Calculated properties

PbGe in #194, 4.5 GPa by LDA (remark: doubtful) -> Fermi-surface average of vF 9.287 10⁵ m/s
Heusler Co₂MnSi by PBE+D2 -> Fermi-surface average of vF 5.418 10⁵ m/s, max. atomic spin moment ms 2.866 Bohr magnetons; vs measured: ordered moment = 3.6 μB (L21, for Mn)
Ru₃Co in #25, at the lattice parameters of Ru₃Ir by vdW-DF2 (remark: doubtful) -> Fermi-surface average of vF 3.006 10⁵ m/s
L12 Ag₃Au by LDA (remark: doubtful) -> Fermi-surface average of vF 11.16 10⁵ m/s
InLiO in #123 by LDA -> Fermi-surface average of vF 6.963 10⁵ m/s
Au₂CuSn in #99 by r²SCAN (remark: doubtful) -> Fermi-surface average of vF 10.01 10⁵ m/s
CaSi₂ in #225 by LAK (remark: doubtful) -> Fermi-surface average of vF 5.814 10⁵ m/s
HfZrN₂ in #123 by AM05 (remark: doubtful) -> Fermi-surface average of vF 10.21 10⁵ m/s
NiPd in #187 by PBE+D2 (remark: doubtful) -> Fermi-surface average of vF 1.987 10⁵ m/s
TaNbRu₂ in #123 by GGA-PBE (remark: doubtful) -> Fermi-surface average of vF 3.902 10⁵ m/s
NiAs-type TiTe in P63/mmc by AM05 (remark: doubtful) -> Fermi-surface average of vF 2.063 10⁵ m/s
Ag₂InSn in #65, biaxial ε∥ = -1%, (010) plane by GGA-PBE -> Fermi-surface average of vF 11.30 10⁵ m/s, strain energy Es 2.704 meV per atom, average in-plane normal stress (+ tensile, − compressive) -1.052 GPa
CuCo₂ in #164 by GGA-PBEsol -> Fermi-surface average of vF 3.670 10⁵ m/s, max. atomic spin moment ms 1.572 Bohr magnetons, direction-averaged ωp 6.317 eV, in-plane Drude plasma frequency 6.547 eV, ωp ∥ c 5.829 eV, orientation-averaged ρλ product 7.150 10⁻¹⁶ Ω m²
CrB-type CaSi, 4 GPa by r²SCAN (remark: doubtful) -> Fermi-surface average of vF 3.682 10⁵ m/s
RuCoNi₂ in #12 by LDA -> Fermi-surface average of vF 2.229 10⁵ m/s
AuSbS₂ in #99 by LDA (VWN) -> Fermi-surface average of vF 9.599 10⁵ m/s
L21 MnFe₂Al by GGA-PBE -> Fermi-surface average of vF 1.296 10⁵ m/s, max. atomic spin moment ms 2.267 Bohr magnetons
CoPt₂Fe in #47 by LDA -> Fermi-surface average of vF 2.834 10⁵ m/s, electron spin polarization in an energy window around EF -62.20 %, max. atomic spin moment ms 2.987 Bohr magnetons
CdCoO₂ in #160 by LDA (remark: not the ground state) -> Fermi-surface average of vF 1.061 10⁵ m/s, max. atomic spin moment ms 2.426 Bohr magnetons
hcp Au in #194, biaxial ε∥ = +0.8%, (11-20) plane by PBE+D3 -> Fermi-surface average of vF 12.41 10⁵ m/s, average in-plane normal stress (+ tensile, − compressive) 0.023 GPa
HfN in #194, biaxial ε∥ = +0.5%, (0001) plane by GGA-PBE (remark: doubtful) -> Fermi-surface average of vF 4.753 10⁵ m/s
PtAg in #194 by GGA-PBEsol -> Fermi-surface average of vF 8.510 10⁵ m/s
CdZn2Sn in F-43m by LDA -> Fermi-surface average of vF 10.73 10⁵ m/s
FeCoPdNi in #47 by GGA-PBEsol -> Fermi-surface average of vF 3.414 10⁵ m/s, electron spin polarization in an energy window around EF -61.64 %, max. atomic spin moment ms 2.898 Bohr magnetons
WNbCN in #123 by LDA (remark: doubtful) -> Fermi-surface average of vF 6.172 10⁵ m/s
NiAg in #166, +0.5% strain applied along the [0001] axis by GGA-PBEsol -> Fermi-surface average of vF 3.071 10⁵ m/s, strain energy Es 0.211 meV per atom, applied uniaxial stress (σ > 0 for tension) 1.079 GPa
TaNbC₂ in #123, at the lattice parameters of TaNbN₂ by GGA-PBEsol (remark: doubtful) -> Fermi-surface average of vF 8.988 10⁵ m/s
Zr₃Zn in #25 by GGA-PBE (remark: doubtful) -> Fermi-surface average of vF 2.180 10⁵ m/s
Se in #51, biaxial ε∥ = +1.2%, (100) plane by vdW-DF2 (remark: doubtful) -> Fermi-surface average of vF 8.733 10⁵ m/s
B2 CoFe by WC (remark: doubtful) -> Fermi-surface average of vF 3.445 10⁵ m/s
MnTe in P63/mmc by GGA-PBEsol -> Fermi-surface average of vF 3.194 10⁵ m/s, max. atomic spin moment ms 3.577 Bohr magnetons; vs measured: ordered moment = 4.62 μB (for Mn, at 2 K, by neutron diffraction, on a single crystal)
AlCu in #166, +1% biaxial strain in (10-10), no Poisson relaxation by r²SCAN (remark: doubtful) -> Fermi-surface average of vF 7.999 10⁵ m/s